DFT results

A sheet of GaTe was studied in r2SCAN+D3(BJ), where its lowest optical phonon frequency at Γ (imaginary shown as negative) equals 46.51 cm⁻¹. Within r2SCAN, YFeO3 in P63/mmc (+4.5% biaxial strain in the (0001) plane, other dimensions held) (remark: not the ground state) is found to have a ⟨d_NN⟩ of 2.057 Å, a shortest center-to-vertex distance in the Y coordination polyhedron of 2.350 Å and a longest Y–neighbour distance in the first coordination sphere of 2.350 Å. cubic perovskite barium ruthenium trioxide (applied [110]–[001] shear of +1.5%) was studied in PBEsol, where its net magnetization equals 0.25 μB/atom. Experimentally, unstrained BaRuO3 (3C cubic perovskite, Pm-3m) has a saturation moment per atom of 0.16 μB. NbTa3 in P2/m, No. 10 was studied in PET-OMAD-S (machine-learned potential), where its mean atomic volume equals 17.6 Å^3/atom. GeSc2Se2Te2 in R-3m, No. 166 (pressurized to 2 GPa) was studied in PBE+D3(BJ), where its volume change equals -6.406 %. Within PBE+D3(BJ), Ta2TiMoS8 in Pmm2, No. 25 is found to have a formation energy of -1.11 eV/atom. MnFeNi6 in P4/mmm, No. 123 (under biaxial strain of +1.2% in the (110) plane) was studied in PBE, where its mean atomic volume equals 11.4 Å^3/atom. Within PBEsol, Ta3VO10 in Pm, No. 6 (pressurized to 5 GPa) is found to have a hole effective mass m_h* harmonically averaged over directions of 2.641 m0. TiTa2Nb2Ru5 in P4/mmm, No. 123 (under biaxial strain of -1.5% in the (001) plane) was studied in r2SCAN, where its mean atomic volume equals 15.3 Å^3/atom. Within r2SCAN+rVV10, PbSnSSe in Amm2, No. 38 is found to have a longest Se–neighbour distance in the first coordination sphere of 3.001 Å. Ba2TiPbO6 in P4/mmm, No. 123 was studied in PBEsol, where its mean atomic volume equals 14.1 Å^3/atom. Ti3VO8 in P-4m2, No. 115 (+3% strain applied along the [001] axis) was studied in PBE, where its mean atomic volume equals 11.7 Å^3/atom. Within PBE+D3(BJ), trigonal elemental selenium (+1% strain applied along the [0001] axis) is found to have an average Poisson strain of -0.552 %. Within r2SCAN, α-PbO2-type stannic oxide in Pbcn, No. 60 is found to have a direction-averaged optical dielectric constant of 4.211 and a directionally averaged long-wavelength refractive index of 2.052. In experiments on SnO2 (P42/mnm), the electronic permittivity is 4.05 (average over crystal directions). In experiments on SnO2 (tetragonal, P42/mnm), the refractive index is 1.996 (at 589 nm). Within r2SCAN, HfVO4 in Pc, No. 7 (under biaxial strain of -2% in the (001) plane) is found to have an a of 4.767 Å, a b-axis length of 4.813 Å, a lattice parameter c of 5.408 Å, a volumetric mass density of 7.890 g/cm^3, a ⟨d_NN⟩ of 1.879 Å and a shortest center-to-vertex distance in the O coordination polyhedron of 1.796 Å. Within PBE, 14H-carborundum in P3m1, No. 156 is found to have an a of 3.095 Å, a lattice parameter c of 35.42 Å, a volumetric mass density of 3.171 g/cm^3, a ⟨d_NN⟩ of 1.895 Å and a minimum distance from Si to any other atom of 1.894 Å. Experiment gives SiC (P3m1) a = 3.08, c = 35.277 Å (diffraction). Experiment gives SiC (6H, 15R and 3C mixture) a density of 3.22 g/cm³ (ceramic, hot-pressed, mixed polytypes).